Simulation summary

Calculations on YGaAl2N4 (yttrium gallium aluminum nitride) (space group P-42m) with PW91 yield an electron band mass of 0.24 m₀. With r2SCAN meta-GGA, we obtain for LaNbO4 (lanthanum niobium oxide) (space group P-4m2) a theoretical E_g (direct) of 2.416 eV. In experiments on LaNbO4 (C2/c), the optical gap is 4.35 eV (from a fit that allows for excitons, at an unstated temperature, by diffuse reflectance, on a powder).